DFT results

- MgFe2Ge2 [I4/mmm]: DFT (PBE) volume 15.6 Å³/atom
- La2AuIn [Fm-3m]: DFT (PBE) volume 29.5 Å³/atom
- Sr2BiI [R-3m]: DFT (r2SCAN) volume 41.3 Å³/atom
- CePd3Al6 [P6/mmm]: DFT (PBE) volume 17.4 Å³/atom
- AlCr3N4 [I4/mmm]: DFT (r2SCAN) volume 8.8 Å³/atom
- BaMgSi [P4/nmm]: DFT (PBE) volume 28.4 Å³/atom; vs expt.: volume 27.88 Å³/atom (diffraction)
- LuAl3Se6 [P-31c]: r2SCAN+rVV10 volume 33.8 Å³/atom
- YPt5Al2 [I4/mmm]: DFT (r2SCAN) volume 15.8 Å³/atom
- HfOsB2 [Pnma]: DFT (r2SCAN) volume 11.4 Å³/atom
- CaFeN [P42/mmc]: DFT (r2SCAN) volume 15.6 Å³/atom
- Fe2NiIrPt [Cm]: DFT (r2SCAN) volume 13.1 Å³/atom
- Ca2GdF7 [Immm]: DFT (r2SCAN) volume 12.7 Å³/atom
- K6Na2OSe [Fm-3m]: DFT (r2SCAN) volume 42.2 Å³/atom
- NaF [Cmcm]: DFT (r2SCAN) volume 12.1 Å³/atom; vs expt.: NaF (Fm-3m): volume 12.44 Å³/atom (303 K, diffraction)
- YMnAl [P4122]: DFT (r2SCAN) volume 20.0 Å³/atom
- Ga3O2 [P-3m1]: DFT (r2SCAN) volume 13.2 Å³/atom
- V7B10P2 [P-6m2]: DFT (PBE) volume 8.9 Å³/atom
- ZrS2 [P63mc]: r2SCAN+rVV10 volume 23.1 Å³/atom
- double perovskite La2CuRuO6: DFT (r2SCAN) volume 12.4 Å³/atom
- Tm6In2B [Fm-3m]: DFT (r2SCAN) volume 25.5 Å³/atom
- BiCrO4 [P6222]: r2SCAN+U volume 16.7 Å³/atom
- EuNi2P4 [Fddd]: r2SCAN+rVV10 volume 16.2 Å³/atom
- LuOBr [R-3m]: DFT (r2SCAN) volume 20.6 Å³/atom; vs expt.: LuOBr (P4/nmm): volume 19.73 Å³/atom (293 K, diffraction)
- Co3Fe2TiO8 [R-3m]: r2SCAN+U volume 10.6 Å³/atom
- Tl2GeSiTe4 [I-42m]: r2SCAN+rVV10 volume 31.3 Å³/atom
- Na2MgCl4 [I-42d]: r2SCAN+rVV10 volume 24.9 Å³/atom
- MnCrO4 [C2/m]: r2SCAN+rVV10 volume 10.3 Å³/atom; vs expt.: MnCrO4 (Cmcm): volume 12.84 Å³/atom (298 K, diffraction)
- RbNaIn2Te4 [P4/mcc]: r2SCAN+rVV10 volume 33.2 Å³/atom
- Nb4ReOs3 [Im-3m]: DFT (PBE) volume 16.2 Å³/atom
- Ba3Ga4O9 [C2]: DFT (r2SCAN) volume 17.6 Å³/atom
- Li2SiF6 [P312]: DFT (PBE) volume 10.4 Å³/atom
- Ca5Sn [I4/mcm]: DFT (PBE) volume 37.8 Å³/atom